First-principles data

With r²SCAN, we obtain for RbZn4As3 (rubidium zinc arsenide) in P4/mmm (+1.5% (001) biaxial strain, out-of-plane dimension fixed) (remark: without LO-TO splitting) an ω_max(Γ) of 225 cm^-1.

Calculations on Ba2H3NO6 in P-62m with PBEsol yield a hole effective mass (harmonic mean over directions) of 1.273 mₑ.

With PBE, we obtain for CoPtPd2Si4 (cobalt platinum palladium silicide) in Pm (uniaxial strain ∥ [001]: +0.75%) a mean atomic volume of 14.3 Å3/atom.

Calculations on Hf2ZrNbSi4 (hafnium zirconium niobium silicide) in Pmm2 with PET-OMat-S (machine-learned potential) (remark: without LO-TO splitting) yield an ω_max(Γ) of 361 cm^-1.

Calculations on Zr3N2O3 in Cmc2_1 with HSE06@PBE yield a calculated energy band gap of 4.28 eV.

Calculations on Ge2SiN4 in Cc with r²SCAN yield a shortest N–neighbor distance in the first coordination shell of 1.741 angstrom and a longest N–X distance (X = first-shell neighbor) of 1.874 angstrom.

Calculations on Cs2AuGaCl6 (cesium gold gallium chloride) in Fm-3m with AM05 (remark: doubtful: it includes the strain energy of another functional's geometry) yield a heat of formation of -1.19 eV atom⁻¹.

Calculations on Al2In5P4As3 in R3m with GFN1-xTB (tight binding) yield an elastic tensor component C44 of 16.66 GPa.

With PBE, we obtain for rock-salt InN in Fm-3m a mean atomic volume of 13.3 Å3/atom. In experiments on InN (P63mc), the volume is 15.39 Å³/atom (diffraction).

With GLLB-SC, we obtain for orthorhombic ZnGeN2 in Pna2_1 (-1.5% (100) biaxial strain, out-of-plane dimension fixed) a calculated minimum vertical band gap of 2.972 eV. Measurements on unstrained ZnGeN2 (orthorhombic, Pna21) find a band gap of 3.3 eV (direct).

Calculations on Ruddlesden-Popper Sr2TiO4 in I4/mmm (+2% uniaxial strain along [100]) with r²SCAN yield a calculated energy band gap of 2.38 eV. In experiments on unstrained Sr2TiO4 (Ruddlesden-Popper n=1 layered perovskite, tetragonal, I4/mmm), the band gap is 3.33 eV (powder, UV-Vis diffuse reflectance).

With PBE+D3(BJ)-ATM, we obtain for AlPO4 in I-4 a heat of formation of -2.62 eV atom⁻¹. Measurements on AlPO4 (hexagonal, P3121) find a formation enthalpy of -1734 kJ/mol (298.15 K).